DFT results

r²SCAN run on ordered Zr₀.₂₅Ti₀.₇₅Sb₀.₅As₀.₅ (P3m1, No. 156) finished: volume = 20 Å³/atom
r2SCAN+rVV10 run on C₂H₂F₃KO₄S (P2₁/c, No. 14) finished: volume = 13 Å³/atom [measured: volume 13.96 Å³/atom (130 K, diffraction)]
r2SCAN+U run on Mn2 O9 Pu1 Sr3 (C2/m, No. 12) finished: volume = 13 Å³/atom
r2SCAN+rVV10 run on Er1 In3 Tb2 Te6 (C2/m, No. 12) finished: volume = 33 Å³/atom
r²SCAN run on strontium diazenide (SrN₂) (P4₂/mnm, No. 136) finished: volume = 17 Å³/atom
r²SCAN run on ordered Hf₀.₅Ti₁.₅Rh (P4mm, No. 99) finished: volume = 16 Å³/atom
r²SCAN run on LiHoPtSn (F-43m) finished: volume = 18 Å³/atom
r2SCAN+rVV10 run on C12H8Cu3N14O6 (P-1) finished: volume = 11 Å³/atom [measured: volume 11.77 Å³/atom (293 K, diffraction)]
r²SCAN run on Ca1 Cu1 O2 (C2/m, No. 12) finished: volume = 12 Å³/atom
r²SCAN run on CaY5Al3 (P63/mcm) finished: volume = 27 Å³/atom
r²SCAN run on Ru2 Y2 Zn15 (R3̄m, No. 166) finished: volume = 15 Å³/atom
r2SCAN+rVV10 run on Nb1 Ni1 Rb2 S4 (Fddd, No. 70) finished: volume = 27 Å³/atom
r²SCAN run on Ba2 Ga4 Ge1 Zn3 (P4̄m2, No. 115) finished: volume = 22 Å³/atom
r²SCAN run on Co2 In1 Nb1 (Fm3̄m, No. 225) finished: volume = 14 Å³/atom
r²SCAN run on B1 Cl1 O3 Zn2 (R3̄c, No. 167) finished: volume = 18 Å³/atom
r²SCAN run on EuPuF6 (Fm-3m) finished: volume = 23 Å³/atom